Computed values

formula	symmetry	system	functional	calculated Eg [eV]	measured
CsKCl₂	No. 166	under 2 GPa pressure	DFT-PBE	5.2	-
BaCaO₂	No. 187	-	GW (G0W0 from PBE)	4.0	-
Na₂AlInSi₄O₁₂	No. 5	-	PBE0@PBE	6.8	-
WSSe	No. 187	-	WC	0.8	WSSe (P3m1): optical gap = 1.89 eV (film, 1 layer, 4 K, reflectance contrast and photoluminescence)